r2SCAN predicts that Ga<sub>7</sub>P<sub>2</sub>As<sub>2</sub>Sb<sub>3</sub> (R3m) (remark: without LO-TO splitting) has a highest zone-center phonon frequency of 355 cm⁻¹.

PBEsol gives Sc<sub>6</sub>AlSn (P4/mmm) (remark: without LO-TO splitting) a highest zone-center phonon frequency of 239 cm⁻¹.

PET-OMAD-S (machine-learned potential) predicts that SrAl<sub>2</sub>P<sub>2</sub> (P6<sub>3</sub>/mmc) (remark: without LO-TO splitting) has a highest zone-center phonon frequency of 413 cm⁻¹.

PBEsol predicts that Cd3Sn2Se2Te3 (R3m) (remark: without LO-TO splitting) has a highest zone-center phonon frequency of 148 cm⁻¹.

MACE-MPA-0 (machine-learned potential) predicts that SrLi<sub>2</sub>SiTe<sub>4</sub> (I-42m) (+2.4% biaxial strain in (001), no Poisson relaxation) (remark: without LO-TO splitting) has a highest zone-center phonon frequency of 307 cm⁻¹.

PBEsol predicts that Pb<sub>4</sub>SnSTe<sub>4</sub> (R-3m) ((10-10) in-plane biaxial strain of -1%) (remark: without LO-TO splitting) has a highest zone-center phonon frequency of 184 cm⁻¹.

r2SCAN predicts that BiPO<sub>4</sub> (Cmcm) (remark: without LO-TO splitting) has a highest zone-center phonon frequency of 1051 cm⁻¹. In experiments on BiPO4 (P21/c), the highest zone-centre phonon is 1076 cm⁻¹ (FTIR of powder).

PBEsol predicts that Mg<sub>6</sub>TiO<sub>8</sub> (Fm-3m) (remark: without LO-TO splitting) has a highest zone-center phonon frequency of 650 cm⁻¹.

HSE06 gives TlCu<sub>2</sub>InCl<sub>6</sub> (R-3) (pressure: 2 GPa) (remark: without LO-TO splitting) a highest zone-center phonon frequency of 300 cm⁻¹.

r2SCAN predicts that Ga<sub>5</sub>Al<sub>3</sub>P<sub>5</sub>As<sub>3</sub> (P3m1) (remark: without LO-TO splitting) has a highest zone-center phonon frequency of 456 cm⁻¹.

HSE06 predicts that Li2InAlSeS3 (P1) (+0.8% biaxial strain in the (001) plane) (remark: without LO-TO splitting) has a highest zone-center phonon frequency of 432 cm⁻¹.

r2SCAN gives Sc2Ge (P63/mmc) (remark: without LO-TO splitting) a highest zone-center phonon frequency of 271 cm⁻¹.

PET-MAD-S 1.6+D3(BJ) (machine-learned potential) gives Au<sub>3</sub>NbTe<sub>4</sub> (P-43m) (remark: without LO-TO splitting) a highest zone-center phonon frequency of 222 cm⁻¹.

PBEsol predicts that Tl4As3Bi (Amm2) (remark: without LO-TO splitting) has a highest zone-center phonon frequency of 175 cm⁻¹.

PBEsol gives CaCu<sub>4</sub>As<sub>2</sub> (R-3m) (sheared by +2.25% between the [0001] and [1-100] axes) (remark: without LO-TO splitting) a highest zone-center phonon frequency of 227 cm⁻¹.

LDA gives L12 Pt<sub>3</sub>Al ((110) in-plane biaxial strain of -0.8%) (remark: without LO-TO splitting) a highest zone-center phonon frequency of 245 cm⁻¹.